Calculated properties

According to SevenNet-0 (machine-learned potential), rhombohedral Ni3B (space group R-3c) has a mean atomic volume of 10.0 Å^3/atom. Measurements on Ni3B (Pnma) find a volume of 9.48 Å³/atom (293 K, diffraction).
According to PBEsol0, trigonal Al3AsSb2 (space group P3m1) has a calculated band gap Eg of 1.65 eV.